[r2SCAN meta-GGA] Cd5OTe4 in I-4m2, at 1.5 GPa: cell volume per atom = 29.3 Å3/atom
[PET-MAD-S 1.6 (machine-learned potential)] Mg5CdSSe5 in P3m1: cell volume per atom = 26.2 Å3/atom
[r2SCAN meta-GGA] V2PbSrO8 in P-3: cell volume per atom = 15.7 Å3/atom
[r2SCAN meta-GGA] HfAl12 in Fm-3m: cell volume per atom = 24.3 Å3/atom
[PET-OMAD-S (machine-learned potential)] cadmium metaniobate in C2/m: cell volume per atom = 13.2 Å3/atom
[r2SCAN+D3(BJ)] Mo2WS2Se4 in P3m1: cell volume per atom = 20.2 Å3/atom
[r2SCAN+D3(BJ)] C8H8O2Te2 in P-1, under biaxial strain of -0.5% in the (001) plane: cell volume per atom = 11.4 Å3/atom
[DFT (PBEsol)] CoCuC4N4Se4 in I-4: cell volume per atom = 21.1 Å3/atom
[r2SCAN meta-GGA] cubic lanthanum titanium trioxide in Pm-3m, at a pressure of 16 GPa: cell volume per atom = 11.4 Å3/atom; vs expt.: LaTiO3 (Pm-3m) at ambient pressure: volume 12.05 Å³/atom (diffraction)
[rigid-ion Morse (force field)] K2NiF4-type calcium orthogermanate, under biaxial strain of +1.5% in the (001) plane: cell volume per atom = 11.9 Å3/atom; vs expt.: unstrained Ca2GeO4 (Pnma): volume 14.46 Å³/atom (295 K, diffraction)
[DFT (PBEsol)] RuScBa2O6 in Fm-3m (remark: not the ground state): cell volume per atom = 13.3 Å3/atom
[MACE-MPA-0 (machine-learned potential)] AuGeSb in F-43m: cell volume per atom = 24.0 Å3/atom
[DFT (PBEsol)] MoRh2Pt in Pmm2, +1.5% uniaxial strain along [010]: cell volume per atom = 14.3 Å3/atom
[PET-OMat-S (machine-learned potential)] GaNb4C2As in P-6m2, at a pressure of 3 GPa: cell volume per atom = 14.5 Å3/atom
[r2SCAN meta-GGA] HgZn4S2Se3 in R3m: cell volume per atom = 22.7 Å3/atom
[r2SCAN meta-GGA] RbPbBi in P63mc, +3% biaxial strain in the (11-20) plane: cell volume per atom = 44.5 Å3/atom
[DFT (PBEsol)] Li2AuSb in F-43m, -0.75% uniaxial strain along [110]: cell volume per atom = 17.2 Å3/atom; vs expt.: unstrained Li2AuSb (F-43m): volume 16.71 Å³/atom (diffraction)
[WC] Zn4Sr3Si2 in C2/m, at a pressure of 6 GPa: cell volume per atom = 20.9 Å3/atom
[r2SCAN meta-GGA] PbIr in P63/mmc: cell volume per atom = 21.1 Å3/atom; vs expt.: volume 19.21 Å³/atom (diffraction)
[r2SCAN+D3(BJ)] ZnBiPTe in R-3m, under biaxial strain of +0.5% in the (0001) plane: cell volume per atom = 26.0 Å3/atom
[PET-OMat-S (machine-learned potential)] CuIr3Ti2Si4 in P-4m2: cell volume per atom = 15.0 Å3/atom
[DFT (PBEsol)] Al3Zn2PdY3 in P-62m: cell volume per atom = 19.5 Å3/atom
[r2SCAN meta-GGA] Al5N3As2 in C2: cell volume per atom = 14.3 Å3/atom
[DFT (PBEsol)] Cs6O2ClBr in Cmmm: cell volume per atom = 35.7 Å3/atom